Simulation summary

## Ti2CuAg3 in P-6m2, (11-20)-plane biaxial strain: -0.75%
vdW-DF-cx results
density of states within about 0.2 eV of the Fermi energy: 0.742 states/eV per atom
strain energy: 1.098 meV/atom
average in-plane stress (tensile positive): -1.766 GPa

## Na2MnI5Br in I4mm
PET-OMat-S (machine-learned potential) results
remark: without LO-TO splitting
maximum zone-center phonon frequency (no LO-TO splitting): 241 cm^-1

## Zr2NbN3 in Immm
HSE06 results
density of states within about 0.2 eV of the Fermi energy: 0.272 states/eV per atom

## La2Cr4SiGe3C2 in I4mm
r2SCAN results
cell volume per atom: 16 Å3/atom

## BaMgAu2Ga in I-4m2
AM05 results
cell volume per atom: 23 Å3/atom

## La4Sc in R-3m, at 2 GPa
r2SCAN results
minimum optical phonon frequency ω_min at the Γ point (imaginary modes negative): 21.58 cm^-1

## NiPd5 in P-62m
HSE06 results
ΔH_f: -0.1 eV atom⁻¹

## MnPt8 in I4/mmm, shear strain of +6.75% between the [100] and [001] directions
HSE06 results
computed band gap: 0.0 eV

## ScZn5 in F-43m
TPSS results
density of states within about 0.2 eV of the Fermi energy: 0.429 states/eV per atom

## Al5N4As in Imm2
PBEsol results
cell volume per atom: 12 Å3/atom

## YZr2Al6 in P6/mmm
HISS results
density of states within about 0.2 eV of the Fermi energy: 0.267 states/eV per atom

## NaGaS2 in P-3m1
PBEsol results
ε(0): 16

## Co2AlSi2 in P-3m1, (0001)-plane biaxial strain: +3%
LDA results
cell volume per atom: 12 Å3/atom

## HfTaNbC3 in P3m1, (11-20)-plane biaxial strain: +2.4%
rev-vdW-DF2 results
density of states within about 0.2 eV of the Fermi energy: 0.304 states/eV per atom

## CsKRb3F5 in Cm
r2SCAN results
frequency of the highest optical mode at Γ in the computed cell: 240.0 cm^-1
ΔE_mix vs. C2/m CsRb4F5 and C2/m CsK4F5: 2.379 meV/atom

## Rb2PdHg2Cl8 in C2/m
PBEsol results
ΔH_f: -1.1 eV atom⁻¹

## strontium carbonate in R3m
PBE0-1/3 results
remark: without LO-TO splitting
maximum zone-center phonon frequency (no LO-TO splitting): 1515 cm^-1
experimental value: SrCO3 (Pnma): highest zone-centre phonon = 1546 cm⁻¹ (298 K, Raman spectroscopy)

## K5NCl2 in R-3m
PBEsol results
remark: without LO-TO splitting
maximum zone-center phonon frequency (no LO-TO splitting): 289 cm^-1

## ScNi4Ga in F-43m
PBEsol results
remark: without LO-TO splitting
maximum zone-center phonon frequency (no LO-TO splitting): 391 cm^-1

## half-Heusler NbIrSn, (001)-plane biaxial strain: -1.6%
HSE06 results
computed band gap: 1.3 eV

## RhPd3 in I4/mmm
LDA results
net spin moment: 0.0 μ_B/atom

## Ga2SeS4 in C2/m
rVV10 results
bulk modulus B: 24 GPa

## RbLiZnTe2 in P3m1
r2SCAN results
cell volume per atom: 31 Å3/atom

## ScZrPSe in R3m
LAK results
density of states within about 0.2 eV of the Fermi energy: 0.289 states/eV per atom
mean carrier speed at the Fermi energy: 3.232 10⁵ m/s

## Hf3PtS3Se5 in P3m1, (0001)-plane biaxial strain: -1%
r²SCAN+rVV10 results
strain energy: 2.509 meV/atom
average in-plane stress (tensile positive): -1.756 GPa

## BiGaTe3 in Cmc2_1
LDA results
computed band gap: 0.9 eV

## Ti2Ru in Cmcm
PBEsol results
remark: doubtful
Drude ħω_p (rms average over x, y and z): 4.220 eV

## sulfuric anhydride in P2_1/c, shear strain of +1.5% between the [001] and [010] directions
rVV10 results
minimum optical phonon frequency ω_min at the Γ point (imaginary modes negative): 47.09 cm^-1

## YZnSi in I4_1md
r2SCAN results
ρ: 5.148 g cm⁻³
⟨d_NN⟩: 2.604 angstrom
unit-cell edge length a: 4.069 angstrom
c-axis lattice parameter: 14.21 angstrom
mean distance d_avg of the 12 nearest atoms from the Y site: 3.115 angstrom

## Ti2SO2 in C2
LDA results
density of states within about 0.4 eV of the Fermi energy: 0.439 states/eV per atom

## Ti3WAu2 in P4/mmm
MACE-MPA-0 (machine-learned potential) results
bulk modulus B: 145 GPa

## GaPO4 in I-4
SCAN results
remark: doubtful: it includes the strain energy of another functional's geometry
ΔH_f: -2.4 eV atom⁻¹
experimental value: GaPO4 (trigonal, P3121): formation enthalpy = -1413 kJ/mol